Simulation summary

- face-centered tetragonal indium: r²SCAN volume 26.3 Å³ per atom; vs measured: volume = 26.14 Å³/atom (diffraction)
- SrMg2Hg2 (I4/mmm): MS-PBEl volume 26.8 Å³ per atom
- Nb2PtCo3 (R-3m), +1% uniaxial strain along [1-100]: MACE-MPA-0 (machine-learned potential) volume 13.8 Å³ per atom
- Pd3Pt9Al4 (Amm2): EAM (force field) (remark: doubtful) volume 14.9 Å³ per atom